Computed values

ReIrCu2N6 (R-3), at 16 GPa by DFT (PBEsol) => near-Fermi-level density of states (DOS, window half-width ≈ 0.2 eV) 0.550 states/eV per atom
Li4Na2HgPb (P4/mmm), +1.6% biaxial strain in the (001) plane by SCAN => theoretical band gap E_g 0.00 eV
CsCl-type AgLi (No. 221) by DFT (PBEsol) => bulk modulus B_0 53 GPa
Hf2ZrTiO8 (Pmm2) by DFT (PBEsol) => m_e* 1.21 m0
Mn2SbPO6 (Cmcm) by r2SCAN meta-GGA => largest on-site spin moment 4.540 Bohr magnetons
TaMoIr3Co3 (Amm2), -1.5% biaxial strain in the (010) plane by MACE-MPA-0 (machine-learned potential) => V/N 13.3 Å³/atom
CaCoNiP₂ (No. 119), +3.6% uniaxial strain along [001] by DFT (PBEsol) => unit-cell parameter a 3.806 angstrom, length of lattice vector c 9.692 angstrom, density 5.195 g cm⁻³, mean nearest-neighbour distance 2.389 angstrom, minimum first-shell distance around Ca 2.960 angstrom, longest Ca–neighbour distance in the first coordination sphere 3.081 angstrom
MgInAlO4 (R3m), -1% uniaxial strain along [1-100] by r2SCAN meta-GGA => theoretical min. direct gap 3.289 eV
InGa3Sb4 (Pm), -1.5% uniaxial strain along [001] by PET-MAD-S 1.6 (machine-learned potential) => strain energy per atom 1.729 meV/atom, tension-positive uniaxial stress -1.162 GPa
Pb3GeO4 (Cm) by rVV10 => ⟨d_NN⟩ (Pb site, 4-fold coordination) 2.453 angstrom
GaAl₂BN₄ (No. 40) by DFT (PBE) => hole eff. mass (directional harmonic avg.) 0.603 m0, energy relative to the I-4 ordering 3.201 meV/atom
BaFBr (No. 216), at 4 GPa by HSE06@PBE => theoretical min. direct gap 7.578 eV; vs experimental value: BaFBr (P4/nmm) at ambient pressure: band gap 8.3 eV (excitation spectrum threshold)